DFT results

DFT (PBEsol) predicts that RaMgAsH [P3m1] has a c13 of 23.51 GPa, a c33 of 42.27 GPa, a c44 of 32.67 GPa, an isotropic Poisson ratio (VRH) of 0.231, a longitudinal sound speed in the polycrystalline material of 3.579 km s⁻¹ and a transverse sound velocity vt of the polycrystalline aggregate of 2.117 km s⁻¹.
HISS+SOC predicts that Pb2SeTe [R-3m] ((0001) in-plane biaxial strain of -1.5%) has a theoretical band gap Eg of 0.00 eV. As measured, unstrained PbSe0.5Te0.5 (alloy, Fm-3m) has a band gap of 0.3 eV (300 K, optical gap).
Stillinger-Weber (force field) gives Zn7SeTe6 [R3m] a lowest Γ-point phonon frequency excluding acoustic modes (imaginary reported as negative) of 25.58 cm-1.
DFT (PBEsol) gives CaAu2Ge2 (calcium gold germanide) [I4/mmm] a mean atomic volume of 20.1 A^3/atom. Experiment gives it a volume of 20.08 Å³/atom (diffraction).